{"compound": "VPtS2Se2", "space_group": "P-3m1", "system": "+1.6% biaxial strain in the (0001) plane, other dimensions held", "method": "PBE+D3(BJ)", "magnetic moment [μB per atom]": 0.2}
{"compound": "CoCuAl2", "space_group": "P4/mmm", "system": "under an applied pressure of 2 GPa", "method": "r²SCAN", "magnetic moment [μB per atom]": 0.2}
{"compound": "EuZnSi", "space_group": "Immm", "system": "(100) in-plane biaxial strain of +1.6%", "method": "PBEsol", "magnetic moment [μB per atom]": 2.3}
{"compound": "RuCoCl6", "system": "isolated sheet", "method": "RPBE", "magnetic moment [μB per atom]": 0.1}
{"compound": "Fe2SeTe", "space_group": "P-6m2", "method": "PBE", "magnetic moment [μB per atom]": 1.1}
{"compound": "MnNiP", "space_group": "P-62m", "system": "(0001) in-plane biaxial strain of +3%", "method": "PBEsol", "magnetic moment [μB per atom]": 0.7}
{"compound": "Ce2NbVO8", "space_group": "I-4", "method": "PBEsol", "magnetic moment [μB per atom]": 0.2}
{"compound": "rock-salt NdS", "method": "PBE", "magnetic moment [μB per atom]": 1.8}
{"compound": "MgCr2O4", "space_group": "I41/amd", "method": "PBEsol+U", "magnetic moment [μB per atom]": 0.0}
{"compound": "MnFePdNi", "space_group": "Pmm2", "method": "WC", "magnetic moment [μB per atom]": 1.8}
{"compound": "Fe2Co2PtNi7", "space_group": "Pmm2", "method": "PBE", "magnetic moment [μB per atom]": 1.1}
{"compound": "cubic perovskite BaFeO3", "system": "(001) in-plane biaxial strain of +1%", "method": "r²SCAN", "magnetic moment [μB per atom]": 0.8, "experiment": "unstrained BaFeO3 (cubic perovskite, Pm-3m): saturation moment per atom 0.7 μB (powder, in a saturating field, magnetisation)"}
{"compound": "KMn3NbO9", "space_group": "Pmn21", "method": "r²SCAN", "magnetic moment [μB per atom]": 0.6}
{"compound": "BiFeO3", "space_group": "R3m", "method": "PBE", "magnetic moment [μB per atom]": 0.7, "experiment": "BiFeO3 (perovskite): saturation moment per atom 0.01 μB (in a saturating field, 5 K, weak ferromagnetism of canted antiferromagnet, epitaxial film, SQUID magnetometry)"}
{"compound": "VSn2S2Se4", "space_group": "Cm", "system": "+2.25% equibiaxial strain in (001), other strain components zero", "method": "PBE+D3(BJ)", "magnetic moment [μB per atom]": 0.1}
{"compound": "Mn2P2S3Se3", "space_group": "Cm", "system": "(001) in-plane biaxial strain of -1%", "method": "PBE0", "magnetic moment [μB per atom]": 0.0}
{"compound": "Zn2CrNi3O8", "space_group": "R-3m", "method": "r²SCAN", "magnetic moment [μB per atom]": 0.4}
{"compound": "CoNiCu2", "space_group": "Imm2", "system": "ε_[001] = +3%, uniaxial", "method": "revTPSS", "magnetic moment [μB per atom]": 0.5}
{"compound": "MnSbSe2I", "space_group": "C2/m", "system": "ferromagnetic", "method": "r²SCAN", "magnetic moment [μB per atom]": 1.0}
{"compound": "KGdCr2O6", "space_group": "P4/mmm", "method": "PBE", "magnetic moment [μB per atom]": 1.1}
{"compound": "Mn2GaAl", "space_group": "Pmmm", "system": "AFM, alternating (010) planes", "method": "PBE", "magnetic moment [μB per atom]": 0.0}
{"compound": "NiBrI", "system": "isolated sheet", "method": "PBE+U", "magnetic moment [μB per atom]": 0.7}
{"compound": "Hf2CrN3", "space_group": "C2/c", "method": "PBEsol", "magnetic moment [μB per atom]": 0.3}
{"compound": "CrZrCN", "space_group": "P4/mmm", "method": "LAK", "magnetic moment [μB per atom]": 0.6}
{"compound": "TaVS5", "space_group": "Pmm2", "system": "under an applied pressure of 9 GPa", "method": "PBE", "magnetic moment [μB per atom]": 0.0}
{"compound": "MnNiP2S6", "system": "sheet", "method": "PBE", "magnetic moment [μB per atom]": 0.7}
{"compound": "LaNi3B4O12", "space_group": "R32", "method": "revTPSS", "magnetic moment [μB per atom]": 0.1}
{"compound": "CoPtNi", "space_group": "Imm2", "system": "+2% biaxial strain in the (001) plane, other dimensions held", "method": "PBE", "magnetic moment [μB per atom]": 1.0}
{"compound": "SrCaRu2O6", "space_group": "P4/mmm", "system": "under an applied pressure of 4 GPa", "method": "PBEsol", "remark": "doubtful", "magnetic moment [μB per atom]": 0.3}
{"compound": "La2MnSnO6", "space_group": "C2/m", "system": "ε_[100] = -2%, uniaxial", "method": "PBEsol", "magnetic moment [μB per atom]": 0.5}
{"compound": "MgCuZn2O4", "space_group": "Pm", "method": "RPBE", "magnetic moment [μB per atom]": 0.1}
{"compound": "Ti4CrN5", "space_group": "Immm", "method": "rSCAN", "magnetic moment [μB per atom]": 0.2}